Simulation summary

When Sn$_4$CGe$_3$ (space group P3m1) is calculated with GFN1-xTB (tight binding), the volume is 24.0 Å³/atom. When C7H6ClNO2 (space group P-1) (at 4.5 GPa) is calculated with r²SCAN+D3(BJ), the volume is 8.5 Å³/atom. Experiment gives C7H6ClNO2 (P-1) at ambient pressure a volume of 10.99 Å³/atom (293 K, diffraction). We ran vdW-DF2 on CrRh$_2$S$_4$ (chromium rhodium sulfide) (space group Fd$\bar{3}$m) and found that its volume is 19.1 Å³/atom. When the Cu-Pd-Ni-Al compound CuPdNi$_2$Al$_2$ (space group Amm2) is calculated with PBEsol, the volume is 12.3 Å³/atom. When Ca2Ag8BiSb (space group P-4m2) is calculated with r²SCAN, the volume is 21.2 Å³/atom. When InBPSb (space group P3m1) is calculated with r²SCAN, the volume is 21.9 Å³/atom. We ran SevenNet-l3i5 (machine-learned potential) on Y$_2$PdGe$_6$ (yttrium palladium germanide) (space group Amm2) and found that its volume is 20.4 Å³/atom. We ran PET-OMat-S (machine-learned potential) on MgCuZn$_2$Se$_4$ (magnesium copper zinc selenide) (space group I$\bar{4}$2m) (+2% uniaxial strain along [100]) and found that its volume is 23.8 Å³/atom. We ran LDA on Os$_4$IrCoSi$_2$ (osmium iridium cobalt silicide) (space group P$\bar{4}$m2) and found that its volume is 12.8 Å³/atom. We ran PBEsol on 3R-AgAlO$_2$ and found that its volume is 11.0 Å³/atom. Measurements on AgAlO2 (P63/mmc) find a volume of 11.09 Å³/atom (diffraction). When B2 PdAl (space group Pm-3m) (+1.6% biaxial strain in the (001) plane) is calculated with HSE06 (remark: doubtful: the k-mesh, or the interpolation on it, may be too coarse), the volume is 14.4 Å³/atom. When 36H-SiC (+1% biaxial strain in the (0001) plane) is calculated with PBEsol, the volume is 10.5 Å³/atom. Measurements on unstrained SiC (P3m1) find a volume of 10.33 Å³/atom (diffraction). When the Zr-Co-Al compound ZrCo$_2$Al (space group Pm$\bar{3}$m) is calculated with MACE-MPA-0 (machine-learned potential), the volume is 14.0 Å³/atom. When the Cr-Pd-Ni compound CrPdNi$_2$ (space group F222) is calculated with PBEsol, the volume is 11.8 Å³/atom. We ran r²SCAN on the Zr-Ti-V-Ni compound Zr$_3$Ti$_2$VNi$_2$ (space group C2) and found that its volume is 16.7 Å³/atom. We ran r²SCAN on Zr3TaC2N2 (space group R-3m) and found that its volume is 12.1 Å³/atom.